Simulation summary

- HfTaO4 (hafnium tantalum oxide) (space group P-4m2): r2SCAN meta-GGA mean density of states in a window of roughly ±0.2 eV centred on EF 0.691 states/eV per atom
- Tl2SbBi (space group P-4m2), on the lattice of In2SbBi: DFT (PBE) mean density of states in a window of roughly ±0.2 eV centred on EF 0.187 states/eV per atom, Fermi-surface average of vF 5.626 10⁵ m/s
- intermetallic V3PdCu3In (space group P4mm): DFT (PBEsol) mean density of states in a window of roughly ±0.2 eV centred on EF 0.798 states/eV per atom
- Ni (space group Fm-3m), at 3 GPa: DFT (PBE) mean density of states in a window of roughly ±0.2 eV centred on EF 1.666 states/eV per atom, Fermi-surface average of vF 2.796 10⁵ m/s, spin polarisation near the Fermi level -79.33 %, maximum local spin moment 0.622 Bohr magnetons, intraband plasma frequency ωp (isotropic average) 7.025 eV, bulk resistivity × MFP, directional mean 4.130 10⁻¹⁶ Ω m² [observed: Ni (Fm-3m): product of resistivity and mean free path = 18.3 10⁻¹⁶ Ω m² (film, 295 K, by Fuchs' model, Fuchs-Sondheimer fit of resistivity against thickness); Ni (Fm-3m) at ambient pressure: plasma energy = 4.88 eV (Drude fit by eye to infrared optical constants); Ni (fcc, Fm-3m) at ambient pressure: ordered moment = 0.6 μB (for Ni, 0 K, neutron diffraction)]